Calculations on MgHf4N5 [I4/m] with PET-OMat-S (machine-learned potential) yield an average volume per atom of 11 Å3/atom.
With DFT-PBEsol, we obtain for Hf7TiTa4Fe4 [C2/m] (remark: doubtful: it relaxed to a cell whose proportions differ from the given one's by over 8%) an average volume per atom of 17 Å3/atom.
Calculations on WAlSe4 [C2/m] with DFT (r2SCAN) yield an average volume per atom of 22 Å3/atom.
With r2SCAN+rVV10, we obtain for NbCr2Se6 [C2/m] an average volume per atom of 21 Å3/atom.
Calculations on Y2Ni3 [Cmce] with PET-OMAD-S (machine-learned potential) yield an average volume per atom of 17 Å3/atom.
Calculations on Al3B2As5 [Imm2] with hybrid DFT (HSE06) yield an average volume per atom of 19 Å3/atom.
Calculations on Pt4Se3SO16 [Imm2] with DFT (r2SCAN) yield an average volume per atom of 12 Å3/atom.
Calculations on In3WO3F3 [R3] with DFT (r2SCAN) yield an average volume per atom of 17 Å3/atom.
Calculations on BaInP [P4/nmm] with hybrid DFT (HSE06) yield an average volume per atom of 33 Å3/atom.
Calculations on Mg2SnO4 [Pbam] with SevenNet-l3i5 (machine-learned potential) yield an average volume per atom of 12 Å3/atom.
With PET-OMAD-S (machine-learned potential), we obtain for Ca3LaPt2Si2 [Pm] an average volume per atom of 24 Å3/atom.
With DFT (LDA), we obtain for Ag [Im-3m] an average volume per atom of 16 Å3/atom. Experiment gives Ag (Fm-3m) a volume of 16.87 Å³/atom (diffraction).
Calculations on La3NiSn [P63/mmc] with MACE-MPA-0 (machine-learned potential) yield an average volume per atom of 28 Å3/atom.
With DFT (r2SCAN), we obtain for Mg3Zn2CdS3Se3 [Cm] an average volume per atom of 24 Å3/atom.
Calculations on FeNiTi2O6 [R3] with BEEF-vdW (remark: doubtful: the cell isn't fully relaxed) yield an average volume per atom of 11 Å3/atom.
Calculations on CdInAsS [R3m] with hybrid DFT (HSE06) yield an average volume per atom of 27 Å3/atom.
With PET-OMat-S (machine-learned potential), we obtain for Mg2CdSc3Ta3 [Fmm2] an average volume per atom of 21 Å3/atom.
Calculations on SnZn2HgS4 [P-42m] with DFT (r2SCAN) yield an average volume per atom of 24 Å3/atom.
Calculations on Ca5Ag [P4/mmm] with DFT-PBEsol yield an average volume per atom of 35 Å3/atom.
With PET-OMAD-S (machine-learned potential), we obtain for BaRh2In5 [Immm] an average volume per atom of 24 Å3/atom.
Calculations on Ni4Co8PdPt3 [P3m1] with DFT-PBEsol yield an average volume per atom of 12 Å3/atom.
With rev-vdW-DF2, we obtain for Sn4O3Se3Te2 [Pm] an average volume per atom of 24 Å3/atom.
With DFT (r2SCAN), we obtain for LaY2In3 [P4/mmm] an average volume per atom of 28 Å3/atom.
With MS-PBEl, we obtain for ZrTi3Ge2 [Fmm2] an average volume per atom of 17 Å3/atom.